DFT results

Compound & Space group & System & Functional & Remark & Calculated minimum direct band gap [eV] & observed \\
\hline
Bi$_2$GeSe$_2$Te$_2$ & - & atomically thin sheet & DFT-r2SCAN & - & 0.736 & - \\
BiI$_6$Sb & - & atomically thin sheet, under an in-plane biaxial strain of +1.6% & DFT-HSE06 & - & 3.061 & - \\
O$_4$SiSn & Imm2 & P = 7.5 GPa & DFT (LDA) & - & 3.020 & - \\
AlGa$_4$N$_6$Sc & Cm & - & DFT-r2SCAN & - & 2.838 & - \\
PbS$_3$Si & R3c & uniaxially strained by +2% along [0001] & DFT-HSE06 & - & 2.174 & - \\
defect chalcopyrite cadmium gallium selenide & I$\bar{4}$ & - & PBE+D3(BJ) & - & 1.401 & smallest direct gap = 2.41 eV (direct, optical absorption) \\
B$_2$CaO$_6$Pt & R$\bar{3}$ & +1.5% equibiaxial strain in (10$\bar{1}$0) & HSE06@PBE & - & 3.946 & - \\
GeSiO4 & I-4 & +1% uniaxial strain along [001] & HSE06@PBE & - & 6.753 & - \\
monoclinic lithium metaborate & - & P = 2 GPa & PW91 & - & 6.052 & LiBO2 (P21/c) at ambient pressure: optical gap = 7.56 eV (vacuum-UV transmission cutoff) \\
BiLaOTe$_2$ & P4/nmm & - & r²SCAN+rVV10 & - & 0.792 & - \\
S$_3$SeSn$_2$ & - & atomically thin sheet & DFT-PBE & - & 1.251 & - \\
AlAs$_4$BGa$_2$ & Pm & P = 6 GPa & HSE06@PBE & - & 1.292 & - \\
Hg$_2$STe$_2$Zn & P3m1 & - & r²SCANh & doubtful: the run may have ended in a false, metastable or unconverged electronic or spin state & 0.262 & - \\
Al$_3$As$_2$P & P3m1 & - & HSE06@PBE & - & 2.739 & - \\
O$_5$SnW & I4mm & P = 9 GPa & HSE06@PBE & - & 4.136 & - \\
scandium aluminate perovskite & - & uniaxially strained by +1.5% along [001] & DFT-PBEsol & - & 4.731 & - \\